First-principles data

Within LDA, Ru$_{2}$CuAg$_{3}$ [Amm2] (+1.5% biaxial strain in the (001) plane, other dimensions held) is found to have an electronic density of states near the Fermi level (within about 0.2 eV) of 1.397 states/eV per atom, a spin polarisation near the Fermi level of -8.76 % and a highest spin magnetic moment among all atomic sites of 0.417 μ_B.
Within rMS-RPBEl, Ni$_{4}$Ti$_{3}$Mg [R$\bar{3}$m] is found to have an electronic density of states near the Fermi level (within about 0.2 eV) of 0.850 states/eV per atom.
Within OFR2, B19 TiAu [Pmma] (at 2.5 GPa) is found to have an electronic density of states near the Fermi level (within about 0.2 eV) of 0.688 states/eV per atom, a Fermi-surface average of v$_{F}$ of 3.612 10⁵ m/s, a spin polarisation near the Fermi level of 36.30 % and a highest spin magnetic moment among all atomic sites of 0.755 μ_B. Measurements on TiAu (Pmma) find an ordered moment of 0.15 μB (for Ti, at 2 K, by neutron diffraction, on a polycrystal).
PtPdLaGe$_{2}$ [I$\bar{4}$m2] was studied in r2SCAN, where its electronic density of states near the Fermi level (within about 0.2 eV) equals 0.559 states/eV per atom.